First-principles data

[LDA] Y3Si2I (P-3m1) (remark: doubtful: it includes the strain energy of another functional's geometry): formation energy per atom = -1.0 eV per atom
[r2SCAN] rhombohedral GaH₁₂Sc₃ (R3̄m): formation energy per atom = -0.1 eV per atom
[PET-MAD-S 1.6 (machine-learned potential)] InAl2As3 (P3m1): formation energy per atom = -0.5 eV per atom
[r2SCAN] monoclinic NbPtSe₄ (P2/m) (remark: doubtful: it includes the strain energy of another functional's geometry): formation energy per atom = -0.6 eV per atom
[AM05] tetragonal LaLiO₇Sb₂ (I4̄m2) (remark: doubtful: it includes the strain energy of another functional's geometry): formation energy per atom = -1.9 eV per atom
[PBEsol] PtPd7Si4 (Pmm2): formation energy per atom = -0.6 eV per atom
[MACE-MPA-0 (machine-learned potential)] TaNb2Co8Ni (Pmm2): formation energy per atom = -0.2 eV per atom
[PET-OMat-S (machine-learned potential)] In2NiSn (Fm-3m): formation energy per atom = 0.3 eV per atom
[MACE-MPA-0 (machine-learned potential)] Pt4SiGe3 (Pm): formation energy per atom = -0.5 eV per atom
[MACE-MPA-0 (machine-learned potential)] tetragonal CaO₆PbTi₂ (I4̄2m): formation energy per atom = -2.9 eV per atom
[PET-OMAD-S (machine-learned potential)] trigonal As₂In₃P (P3m1): formation energy per atom = -0.2 eV per atom
[WC] Sn4GePb7 (Cm): formation energy per atom = 0.2 eV per atom
[TPSS] AgCu2Sn (Pm) (remark: doubtful: it includes the strain energy of another functional's geometry): formation energy per atom = 0.0 eV per atom
[PBE] monoclinic Al₂Au₂EuK (Cm): formation energy per atom = -0.4 eV per atom
[r2SCAN] tetragonal Al₄CoNi₂Pt (P4/mmm): formation energy per atom = -0.7 eV per atom
[PBE] orthorhombic Si₂TaTi (Pmm2): formation energy per atom = -0.4 eV per atom
[r2SCAN] chalcopyrite lithium indium telluride: formation energy per atom = -0.8 eV per atom
[LDA] tetragonal AsW (I4₁md): formation energy per atom = 0.1 eV per atom
[PBE] monoclinic As₃Ga₂In₂Sb (Pm) (remark: doubtful: it includes the strain energy of another functional's geometry): formation energy per atom = -0.2 eV per atom
[MACE-MPA-0 (machine-learned potential)] tetragonal HfO₄S₂Sr₂Zr (I4/m): formation energy per atom = -2.8 eV per atom
[SCAN] trigonal C₃PbSi₃Sn (P3m1) (remark: doubtful: it includes the strain energy of another functional's geometry): formation energy per atom = 0.0 eV per atom
[PET-OMat-S (machine-learned potential)] orthorhombic GePd₂Si (Pmc2₁): formation energy per atom = -0.5 eV per atom
[PBE] Pb3Si5Ge8 (Pmm2): formation energy per atom = 0.2 eV per atom
[PBE] tetragonal Cd₃STe₂ (I4̄m2): formation energy per atom = -0.5 eV per atom
[PET-OMat-S (machine-learned potential)] TiMoS2Se2, sheet: formation energy per atom = -0.9 eV per atom
[PBE] hexagonal Co₉Mn₃Si (P6₃/mmc): formation energy per atom = 0.1 eV per atom
[LDA] orthorhombic Hf₂KO₆Sc (Amm2) (remark: doubtful: it includes the strain energy of another functional's geometry): formation energy per atom = -3.5 eV per atom
[PBEsol] cubic scandium arsenide (ScAs) (F4̄3m): formation energy per atom = -0.8 eV per atom [observed: ScAs (Fm-3m): formation enthalpy -268 kJ/mol (298 K, thermochemical tables)]
[MACE-MPA-0 (machine-learned potential)] trigonal CMo₂N₃Nb₂ (P3m1): formation energy per atom = -0.5 eV per atom
[PBE+U] hexagonal Gd₂Lu₃Tl₃ (P6₃/mcm): formation energy per atom = -0.2 eV per atom
[PBE] tetragonal Ca₂O₆RuTi (P4/mmm): formation energy per atom = -2.4 eV per atom
[PET-OMAD-S (machine-learned potential)] trigonal GaIn₂N₃ (P3̄m1): formation energy per atom = 0.1 eV per atom